First-principles data

rhombohedral RbYSeS (R3m, #160), (10-14) slab by r2SCAN+rVV10 → surface energy 0.5 J/m²
hexagonal ErPt2Ga (P6_3/mmc, #194), (10-16) slab by DFT (r2SCAN) → surface energy 1.5 J/m²
orthorhombic Lu2Cr3O12 (Fddd, #70) by DFT (r2SCAN) → bulk modulus 79 GPa
monoclinic Hf6O11S (P2_1/c, #14) by DFT (r2SCAN) → net magnetic moment 0.0 μB per atom
triclinic Ag15Cd8MoSi8Te8Se24 (P1, #1) by r2SCAN+rVV10 → density 5.66 g/cm³, energy above competing phases 115 meV/atom, cohesive energy 3.24 eV/atom, states at Fermi level 0.00 per eV per atom
rhombohedral Tl3Sb3O11 (R-3, #148), (01-12) slab by DFT (r2SCAN) (remark: may be polar) → surface energy 0.8 J/m²
rhombohedral Mg3NiSbTe2 (R3m, #160), (11-20) slab by DFT (r2SCAN) (remark: on (11−20), next to Mg and Ni) → energy of H2's fragments side by side in r2SCAN -0.54 eV
tetragonal Pd3Pt5Au4 (P4/mmm, #123) by DFT (r2SCAN) → density 18.11 g/cm³, energy above competing phases 28 meV/atom, cohesive energy 4.54 eV/atom, states at Fermi level 0.91 per eV per atom
rhombohedral In31CmO48 (R-3, #148) by DFT (r2SCAN) → formation energy -1.9 eV per atom
tetragonal Cr2GeO6 (P4_2/mnm, #136) by DFT (r2SCAN) → volume 9 Å³ per atom
monoclinic Rb2LiCuGa2Al2S8 (C2/c, #15) by r2SCANh → calculated least direct gap 2.85 eV, density 3.16 g/cm³
orthorhombic ZnRe2N4 (Pnnm, #58) by DFT (r2SCAN) → volume 11 Å³ per atom
Li3Sr5Ag2Te5F5 (P2/c) by hybrid DFT (HSE06) → formation energy -2.3 eV per atom
tetragonal NbCoGa5 (P4/mmm, #123) by BEEF-vdW → net magnetic moment 0.0 μB per atom
triclinic Cu4CoI5 (P1, #1) by DFT (r2SCAN) (remark: the magnetic order is undecided) → net magnetic moment 0.2 μB per atom
cubic ScAuGe (F-43m, #216), (311) slab by DFT (r2SCAN) (remark: may be polar) → surface energy 1.5 J/m²
cubic Ba2CaIrO6 (Fm-3m, #225) by DFT (r2SCAN) → volume 15 Å³ per atom [lab value: volume 14.63 Å³/atom (298 K, diffraction)]
triclinic Ra2Hf6N9 (P-1, #2), (001) slab by DFT (r2SCAN) → surface energy 0.2 J/m²
tetragonal Zn3Al2GeSe8 (P-4, #81) by the study of doping limits (r2SCAN+rVV10, against HSE06's band edges) → p-type doping limit above the valence-band top 0.62 eV, n-type doping limit below the conduction-band bottom 0.62 eV, lower doping limit 0.62 eV
Ti7Sn16TeO48 (Fmmm) by hybrid DFT (HSE06) → formation energy -2.0 eV per atom
monoclinic Rb2Zn2O3 (P2_1/c, #14), lithium substituting for zinc by derived from HSE06, and from the study of a defect (r2SCAN, against HSE06's band edges, with one trapped carrier's self-interaction removed) → distance of the dopant's acceptor level from the nearer band edge 1.19 eV
orthorhombic ScZrW2MoC5 (Pmn2_1, #31) by DFT (r2SCAN) → formation energy -0.4 eV per atom
trigonal Ti3Cu16O (P-3, #147) by DFT (r2SCAN) → volume 12 Å³ per atom
kyawthuite (bismuth antimonate), (111) slab by DFT (r2SCAN) → surface energy 0.9 J/m²